Computed values

platinum dialuminide (PtAl₂) [Fm3̄m, cubic], (331) face, outer planes as cut: Al/Al/Pt/Al at depths of 0.0/0.7/1.0/1.4 Å by r2SCAN+rVV10//rev-vdW-DF2 (remark: not checked against measurements; the surface reconstructs far from this termination) => electron work function 4.21 eV
titanium nitride (TiN) [Fm3̄m, cubic], N-terminated (111) surface, unreconstructed surface by r2SCAN+rVV10 on rescaled PBEsol geometries (remark: not checked against measurements) => electron work function 7.19 eV
coherently strained 2 ML Rh overlayer on Ru(0001) by RPBE (remark: the added element's arrangement is assumed) => electron work function 5.06 eV
NiAl [Pm-3m], (501) surface, unreconstructed, vicinal to Al-ended (100), second lowest-energy edge termination in PBEsol at midway chemical potentials, whose least coordinated atom is Al with 6 neighbours, with 0.5 more Al atoms per period than the crystal and its terraces would have by r2SCAN+rVV10 on rescaled PBEsol geometries (remark: not checked against measurements) => electron work function 4.16 eV [measured: NiAl (CsCl structure (B2), Pm-3m): work function = 4.81 eV ((110) face, photoemission low-energy cutoff)]